As measured, NaFe4Sb12 (Im-3) has a bulk modulus of 94 GPa (filled skutterudite, 300 K, high-pressure synchrotron powder XRD). NaFe4Sb12 (Im-3) was studied in r2SCAN, where its bulk modulus equals 71 GPa. Ba1 Ta3 Zn5 (No. 164) was studied in r2SCAN (remark: the magnetic order is undecided), where its net moment equals 0.0 μB/atom. Within r2SCAN, Nb1 O4 Si1 (No. 4) is found to have a density of 3.93 g/cm³, an energy above competing phases of 42 meV/atom and a cohesive energy of 6.61 eV/atom. Cu4 Sn1 Te4 (No. 10) was studied in r2SCAN+rVV10, where its volume equals 25 Å³/atom. Au1 O1 (No. 55) was studied in the learned potential PET-MAD, at its own relaxed structure and not DFT's, where its volume in a learned potential, at its own relaxed structure equals 16.91 Å³ per atom, its formation energy in a learned potential, at its own relaxed structures equals -0.066 eV per atom and its energy above rivals in a learned potential, at its own relaxed structures equals 57 meV per atom. ordered Ba1.5Sr0.5ScOsO6 (No. 224) was studied in r2SCAN, where its density equals 7.21 g/cm³, its energy above competing phases equals 4 meV/atom and its cohesive energy equals 6.10 eV/atom. Ba1 Fe1 Ge2 Ru1 (No. 119) was studied in r2SCAN, where its density equals 6.90 g/cm³, its energy above competing phases equals 98 meV/atom, its cohesive energy equals 4.51 eV/atom and its states at Fermi level equals 0.39 per eV per atom. When O2 Te1 (P41212) is measured, the cohesive energy is 3.57 eV per atom (heats of formation). When O2 Te1 (paratellurite, P41212) is measured, the density is 6 g/cm³ (293 K). Within r2SCAN+rVV10, O2 Te1 (No. 14) is found to have a density of 5.70 g/cm³ and a cohesive energy of 3.81 eV/atom. BaMn2Cr2F12 (R3m) was studied in r2SCAN, where its density equals 3.71 g/cm³, its energy above competing phases equals 44 meV/atom and its cohesive energy equals 4.74 eV/atom. O4 Ti1 V1 (No. 65) was studied in r2SCAN+U, where its energy of formation equals -2.9 eV/atom. Within HSE06, Al1 Be2 N1 O2 (No. 156) is found to have a calculated band gap of 6.8 eV. Fe1 Ga1 Mg1 (No. 15) was studied in r2SCAN, where its density equals 5.41 g/cm³, its energy above competing phases equals 6 meV/atom, its cohesive energy equals 3.21 eV/atom and its states at Fermi level equals 0.43 per eV per atom. TmWO3(PO4) (P21/c) was studied in r2SCAN+rVV10 (remark: 4f levels left out), where its calculated least direct gap equals 2.23 eV. Cu5Sc2AlF24 (P2/m) was studied in r2SCAN+U, where its shear modulus equals 40 GPa and its Young's modulus equals 99 GPa. BaCaGe (Pnma) was studied in HSE06, where its calculated band gap equals 0.7 eV. Er1 O5 Sb1 Zr1 (No. 13) was studied in r2SCAN+rVV10 (remark: 4f levels left out), where its calculated band gap equals 3.1 eV.